- α-TeO2, neutral hydrogen interstitial (H_i), 24-atom supercell: WC theoretical widest gap near the Fermi level 2.617 eV, theoretical gap between filled and empty levels 0.000 eV [observed: undoped TeO2 (α, P41212): optical gap 3.75 eV]
- beta-Sn3N4, substitutional gallium impurity at the tin site (GaSn), 1 of 12 replaced: PW91 (remark: doubtful) net spin moment of the cell 0.194 μB, largest spin moment on one atom 0.216 μB
- B1 PbSe, (110) surface, slab thickness = 17.6 Å: DFT (LDA) (remark: doubtful: it includes the strain energy of another functional's geometry) surface energy 0.51 J/m2
- HfZrSi2O8 (I-4, no. 82), substitutional germanium impurity at the silicon site (GeSi) (site 1 of 2), 1 of 4 replaced: GLLB-SC theoretical widest gap near the Fermi level 7.212 eV, theoretical gap between filled and empty levels 7.212 eV
- CaAl2 (I4_1/amd, no. 141): DFT-PBEsol density of states within about 0.4 eV of the Fermi level 0.514 states/eV per atom
- Au2CuSn3 (P-3m1, no. 164), (10-10) surface, slab thickness = 11.1 Å: DFT-PBEsol mean distance to the nearest neighbour 2.671 Å, distance between the film's outermost nuclei 9.577 Å, shortest distance between two atoms 2.582 Å
- TiGeSi2N4O2 (P1, no. 1): SevenNet-0 (machine-learned potential) bulk modulus 105 GPa
- MgZnSi2O6 (R3), neutral F interstitial, 40-atom cell, from the pure elements: DFT-PBEsol formation energy 2.15 eV
- rock-salt NbC (Fm-3m, no. 225), (001) surface, slab thickness = 9.0 Å: DFT-PBEsol work function 3.69 eV [observed: NbC (Fm-3m): work function 4.02 eV (298 K)]
- MgCd2Zn3O6 (P3m1), Ag substituting for Zn (site 2 of 3), 1 in 9: MACE-MPA-0 (machine-learned potential) substitution energy 3.31 eV
- Sr2ZrSnO6 (C2/m, no. 12): DFT-PBEsol formation energy -2.88 eV/atom
- GaSe (P-6m2, no. 187), substitutional zinc impurity at the gallium site (ZnGa) (site 2 of 2), biaxial ε_∥ = +1% on (0001), doping level 1/16: PBE+D3(BJ) lattice constant a 3.817 Å, lattice constant c 15.50 Å, mean distance from the doped site to its 4 nearest neighbours 2.446 Å, change in volume per atom -1.833 %
- ordered Sn0.5Ge0.5O2 (Pc, no. 7), substitutional aluminum impurity at the germanium site (AlGe), 1 of 4 replaced: HSE06@PBE theoretical widest gap near the Fermi level 2.650 eV, theoretical gap between filled and empty levels 1.576 eV, net spin moment of the cell 1 μB, largest spin moment on one atom 0.262 μB
- simple cubic Se: MACE-MPA-0 (machine-learned potential) volume 23.5 Å³/atom [observed: Se (P21/c): volume 29.81 Å³/atom (299 K, diffraction)]
- rutile MgF2 (P4_2/mnm, no. 136), (110) surface, slab thickness = 13.1 Å: HSE06@PBE theoretical band gap 8.24 eV [observed: bulk MgF2 (P42/mnm): optical gap 11.8 eV (single crystal, approximate one-photon absorption edge)]
- Al3NP2 (P3m1, no. 156), substitutional carbon impurity at the nitrogen site (CN), 1 of 4 replaced: DFT-r2SCAN lattice constant a 3.578 Å, lattice constant c 9.127 Å, mean distance from the doped site to its nearest neighbour 1.937 Å, change in volume per atom 0.093 %
- tetragonal WSi2, (110) surface, slab thickness = 9.1 Å: DFT-PBE (remark: doubtful: it includes the strain energy of another functional's geometry) surface energy 2.24 J/m2
- CsRbH2 (R-3m): DFT-PBE lattice constant a 4.408 Å, lattice constant c 21.71 Å
- zinc-blende InAs, substitutional phosphorus impurity at the arsenic site (PAs), 1 of 16 replaced: DFT-PBE substitution energy 0.03 eV
- ordered Sb2Se2.5S0.5 (Pmn2_1, no. 31): PBE+D3(BJ) density 5.831 g/cm³, mean distance to the nearest neighbour 2.657 Å, lattice constant a 3.966 Å, lattice constant b 11.68 Å, lattice constant c 11.24 Å, mean distance from Se to its nearest neighbour 2.702 Å
- Hf4S3Se5 (Cm), sheet, 1 layer: HSE06@PBE theoretical smallest direct gap 1.513 eV
- fluorite-type Al2Cu, substitutional germanium impurity at the aluminum site (GeAl), 12.5% Ge doping: WC (remark: doubtful) density of states within about 0.4 eV of the Fermi level 0.298 states/eV per atom
- FePdNi2 (I4/mmm): MACE-MPA-0 (machine-learned potential) formation energy -0.04 eV/atom
- CoNi3Si4, (100) film, about 8 Å thick (on the ordered crystal's own axes), with Al for the outermost Si: RPBE work function 4.24 eV